DFT results

iridium monosilicide in #194 by PET-MAD-S 1.6 (machine-learned potential) => bulk modulus B 216 GPa
GdCu2Al3 in #191 by GGA-PBEsol => DOS near EF (about ±0.2 eV) 0.323 states/eV per atom, spin polarization P close to the Fermi level -16.57 %, shear modulus (VRH average) 72.71 GPa, Hill Young's modulus EH 177.0 GPa, stiffness matrix element C11 185.7 GPa, stiffness matrix element C12 52.82 GPa
Ta2Co3NiSi4 in #115 by r2SCAN meta-GGA => ΔHf -0.45 eV per atom
corrosive sublimate in #62 by RS-DDH => calculated lowest direct band-gap energy E_dir 5.365 eV; vs measured: optical gap 4.45 eV (300 K, optical absorption edge)
pyrochlore Lu2V2O7 in #227, at 4 GPa by HSE06 hybrid DFT => max. atomic spin moment ms 0.998 μB; vs measured: Lu2V2O7 (Fd-3m) at ambient pressure: ordered moment 0.97 μB (powder, for V, 5 K, SQUID saturation moment per V)
V4HfSiN2 in #187 by r2SCAN+rVV10 => ΔHf -0.80 eV per atom
Ta4Au in #69, ε_biax = -0.8% in the (001) plane by MACE-MPA-0 (machine-learned potential) => strain energy Es 1.773 meV per atom, average in-plane stress (tensile positive) -1.987 GPa
ordered SrAl0.5Ga0.5SnH in #156 by r2SCAN meta-GGA => ΔHf -0.55 eV per atom
La3PbB in #221 by GGA-PBEsol => cell volume per atom 29.0 A^3/atom
SiBi4Te7 in P-3m1, +1.5% biaxial strain in the (0001) plane by r2SCAN+rVV10 => calculated lowest direct band-gap energy E_dir 0.629 eV
C10H6O6 in #15, at 3 GPa by PET-OMAD-S+D3(BJ) (machine-learned potential) (remark: without LO-TO splitting) => highest phonon wavenumber at q = 0 (without LO–TO splitting) 3230 1/cm
Ba2SnBi2 in #72 by SevenNet-l3i5 (machine-learned potential) (remark: doubtful: it relaxed to a cell whose proportions differ from the given one's by over 8%) => cell volume per atom 43.7 A^3/atom